Calculated properties

At the GGA-PBEsol level, TiNb2WP4 (titanium niobium tungsten phosphide) (Pmm2) shows a volume of 15.0 Å³/atom.

At the HSE level, Mg5Y (Cmmm) (+2.4% shear strain between [001] and [100]) shows an electronic DOS in a window of about ±0.2 eV centered on the Fermi energy of 0.457 states/eV per atom, a strain energy of 1.542 meV atom⁻¹ and a shear stress of 0.828 GPa.

According to r²SCAN, PtAuAg2 intermetallic (P4mm) has a formation energy of -0.02 eV atom⁻¹.

According to optB86b-vdW, Y3Sc5O4 (yttrium scandium oxide) (C2) has an electronic DOS in a window of about ±0.4 eV centered on the Fermi energy of 0.729 states/eV per atom.

According to SCAN, LiTlC (lithium thallium carbide) (F-43m) has a formation energy of 0.74 eV atom⁻¹.

According to HSE, ordered Ba0.5Sr0.5ZnSi0.75Ge0.25 (I4mm) has a volume of 24.8 Å³/atom.

At the HISS+SOC level, TlNbO4 (P2/c) shows a calculated E_g (direct) of 4.414 eV.

According to r²SCAN, YAlO3 (yttrium aluminum oxide) (P63cm) has a highest Gamma-point phonon wavenumber of the calculated cell of 862.0 1/cm.

According to rSCAN, NaAlTe2 (C2) has a calculated E_g (direct) of 2.820 eV.

According to r²SCAN, NbNiSi (P4/nmm) has an electronic DOS in a window of about ±0.2 eV centered on the Fermi energy of 0.785 states/eV per atom, a direction-averaged Drude plasma frequency of 4.241 eV, a bare in-plane plasma frequency ω_p,ab of 3.529 eV, a c-axis Drude plasma frequency of 5.391 eV, a ⟨ρλ⟩ (orientational average) of 10.03 10⁻¹⁶ Ω m² and an in-plane ρλ product of 13.75 10⁻¹⁶ Ω m².

According to GGA-PBEsol, Na2SrO2 (P-3m1) has a formation energy of -1.84 eV atom⁻¹.

At the r²SCAN level, V2MoO8 (Cmm2) (-1% biaxial strain in the (001) plane) shows a cell length a of 3.605 angstrom, a lattice parameter b of 18.95 angstrom, a crystal density of 3.737 g/cm³, a nearest-neighbor distance averaged over all atoms of 1.712 angstrom and a longest V bond length in the first coordination shell of 1.997 angstrom. When V2MoO8 (Cmm2) is measured, a = 3.62, b = 19.4, c = 4.13 Å (diffraction, on the paper's own axes).

At the GGA-PBEsol level, Cu2ZnIn2Se5 (Cm) shows a Debye temperature derived from elastic moduli of 236.2 K.

According to r²SCAN, VSrNO2 (Ima2) has a crystal density of 5.205 g/cm³, a nearest-neighbor distance averaged over all atoms of 1.967 angstrom, a cell length a of 5.339 angstrom, a lattice parameter b of 5.357 angstrom and a V-site bond length averaged over the 6 nearest neighbours of 1.964 angstrom.

According to PET-OMAD-S (machine-learned potential), InGa2Sb3 (indium gallium antimonide) (C2/m) has a Hill shear modulus of 19.89 GPa, a VRH Young's modulus of 51.70 GPa, a ν (Hill average) of 0.300, a Vickers hardness (empirical model) of 3.004 GPa, a v_L (polycrystal) of 3.529 km/s and a transverse sound velocity v_t of the polycrystalline aggregate of 1.888 km/s.

At the r2SCAN+D3(BJ) level, Li2BaTe2 (lithium barium telluride) (P-3m1) shows a calculated energy band gap of 2.46 eV.

At the r²SCAN level, LaSc3S4 (lanthanum scandium sulfide) (Pm-3m) (biaxial ε_∥ = -0.75%, (001) plane) shows a lowest zone-center optical phonon frequency (negative if imaginary) of 93.66 1/cm.

At the GGA-PBEsol level, MnCuGa (P63/mmc) shows an electronic DOS in a window of about ±0.2 eV centered on the Fermi energy of 0.580 states/eV per atom, a spin polarization near the Fermi level of -32.46 % and a highest spin moment of any atom of 2.910 Bohr magnetons.

According to r²SCAN, YScPd2 intermetallic (Fm-3m) has an electrical resistivity at 300 K of 12.8 μΩ·cm.

According to HSE, ordered NbRhSb0.25As0.75 (P-43m) has a formation energy of -0.54 eV atom⁻¹.

At the PET-MAD-S 1.6 (machine-learned potential) level, Y2NbVO8 (I-4) shows a bulk modulus B of 142 GPa.

According to HSE, CuSc2ZrO (copper scandium zirconium oxide) (P4/mmm) has a bulk modulus B of 122 GPa.

At the PET-MAD-S 1.6+D3(BJ) (machine-learned potential) level, gamma-InSe (R3m) shows a volume of 29.2 Å³/atom.

According to r²SCAN, ordered Ga0.6Al0.4P0.6Sb0.4 (Imm2) (biaxial ε_∥ = -3%, (001) plane) has a longest Sb bond length in the first coordination shell of 2.622 angstrom and an ε_zz (z normal to the (001) plane) of 2.673 %.

According to PET-OMat-S (machine-learned potential), ordered Mg0.25Cd0.75S (P-43m) (biaxial ε_∥ = -0.8%, (001) plane) has a lowest zone-center optical phonon frequency (negative if imaginary) of 54.40 1/cm.

At the HSE06+D3(BJ) level, GeSbSe3 (R-3) shows a volume of 25.2 Å³/atom.

At the OFR2 level, CoNiTe4 (cobalt nickel telluride) (P21/c) (remark: doubtful: it includes the strain energy of another functional's geometry) shows an excess enthalpy over a mechanical mixture of Pa-3 NiTe2 and Pa-3 CoTe2 of -2.719 meV atom⁻¹.

According to DFT-LDA, Sr2Pt2In (Immm) (remark: doubtful: it includes the strain energy of another functional's geometry) has a formation energy of -0.77 eV atom⁻¹.

At the GGA-PBEsol level, TaNb2P3 (I41md) shows a lowest zone-center optical phonon frequency (negative if imaginary) of 64.28 1/cm.

At the PET-MAD-S 1.6 (machine-learned potential) level, SrZn2GaGe (Imm2) shows a lowest zone-center optical phonon frequency (negative if imaginary) of 63.77 1/cm.

According to PET-OMat-S (machine-learned potential), ordered Zn0.25Cd0.75S0.25Se0.5Te0.25 (Cm) (under uniaxial strain of +3% in the [010] direction) (remark: without LO-TO splitting) has an ω_max(Γ) of 248 1/cm.

According to MS1, Sc3HfN4 (scandium hafnium nitride) (Cmmm) has an electronic DOS in a window of about ±0.2 eV centered on the Fermi energy of 0.139 states/eV per atom.